Calculated properties

| crystal | space group | system | method | remark | result | experiment |
|---|---|---|---|---|---|---|
| RuNiSi4 | R-3m | - | DFT (PBE) | - | density of states within about 0.2 eV of the Fermi energy 0.356 states/eV per atom | - |
| CuHf | Cm, no. 8 | - | PET-OMAD-S (machine-learned potential) | - | lowest optical phonon frequency at Γ (imaginary shown as negative) -42.42 cm⁻¹ | - |
| Al4TeSe2S | P3m1 | - | DFT-LDA | - | mh* (harmonic average over directions) 0.302 m0 | - |
| FeNbSe4 | P2/m | at 3 GPa | DFT (PBEsol) | - | net spin moment 0.00 μB/atom | - |
| CsCl-type KBr | - | at 2 gigapascals | DFT-LDA | - | mean high-frequency relative permittivity 3.245; mean long-wavelength refractive index 1.802; birefringence Δn (ne − no) 0.000 | KBr (Fm-3m) at ambient pressure: electronic permittivity = 2.39 (low temperature), refractive index = 1.54 (at 1550 nm) |
| GaYN₂ | P3m1, no. 156 | - | PBEsol+SOC | - | conduction-band effective mass 0.14 m0 | - |
| SnHfSi₂O₈ | I4̄m2, no. 119 | - | PBE0@PBE | - | calculated electronic band gap 5.52 eV | - |
| δ-WN | P-6m2 | -1.5% uniaxial strain along [11-20] | DFT (PBE) | - | density of states within about 0.2 eV of the Fermi energy 0.522 states/eV per atom; mean Fermi velocity ⟨vF⟩ 7.024 10⁵ m/s; E(ε) − E(0) 3.746 meV per atom; axial stress under uniaxial loading (tensile positive) -7.970 GPa | - |
| cubic K₃Sb | - | at 3 gigapascals | DFT-LDA | without LO-TO splitting | highest-frequency Γ mode without LO–TO splitting 143 cm⁻¹ | - |
| TiGaAl2Sb4 | P-4m2 | - | PET-OMat-S (machine-learned potential) | - | elastic stiffness constant C44 14.91 GPa | - |
| WMo | R3 | +1% uniaxial strain along [1-100] | DFT (PBE) | - | cell volume per atom 16.2 Å³ per atom | - |
| NiCoGe₂Si₂ | R3̄m, no. 166 | - | PET-OMat-S (machine-learned potential) | - | cell volume per atom 14.1 Å³ per atom | - |
| BiPS₄ | I4̄, no. 82 | - | DFT (PBEsol) | - | compression modulus 40 GPa | - |
| VCuRbN₂ | P4̄m2, no. 115 | - | DFT (PBEsol) | doubtful | formation energy -0.28 eV atom⁻¹ | - |
| SnSi₃O₈ | Fmm2, no. 42 | at 4 gigapascals | WC | - | calculated electronic band gap 3.24 eV | - |
| Ge₃Si₂ | R3̄m, no. 166 | +2.4% biaxial strain in (0001), no Poisson relaxation | r2SCAN meta-GGA | - | E(ε) − E(0) 15.90 meV per atom; avg. in-plane stress (+ = tension) 4.645 GPa | - |
| ZrPtSSe₃ | - | 2D sheet, +0.75% in-plane biaxial strain | PET-OMAD-S (machine-learned potential) | - | E(ε) − E(0) 0.959 meV per atom; average in-plane stress (tensile positive) 0.550 N/m | - |
| Zr₂CaPbO₆ | P4/mmm, no. 123 | - | DFT (PBEsol) | doubtful | conduction-band effective mass 0.69 m0 | - |
| hcp Rb | P6₃/mmc, no. 194 | - | DFT (PBE) | - | cell volume per atom 92.1 Å³ per atom | Rb (Im-3m): volume = 88.70 Å³/atom (90 K, diffraction) |
| AlC₂ | P6/mmm, no. 191 | fixed AlB₂ cell | DFT (PBE) | - | density of states within about 0.2 eV of the Fermi energy 0.436 states/eV per atom; mean Fermi velocity ⟨vF⟩ 8.329 10⁵ m/s; ħω_p (directional average) 11.74 eV; bare in-plane plasma frequency ωp,ab 13.04 eV; Drude plasma frequency for light polarized along c 8.562 eV; product of resistivity and electron mean free path, averaged over directions 3.857 10⁻¹⁶ Ω m² | - |
| NaTlH₂O₂ | Pm, no. 6 | - | HSE06@PBE | - | calculated electronic band gap 2.81 eV | - |
| YSc2As3 | P4/mmm | - | PET-MAD-S 1.6 (machine-learned potential) | - | lowest optical phonon frequency at Γ (imaginary shown as negative) 55.97 cm⁻¹ | - |
| Cs₂Se | P6₃/mmc, no. 194 | at 0.5 gigapascals | HSE06@PBE | - | calculated minimum direct band gap 2.862 eV | - |
| FeRu | Pm3̄m, no. 221 | - | r2SCAN meta-GGA | - | net spin moment 1.98 μB/atom | - |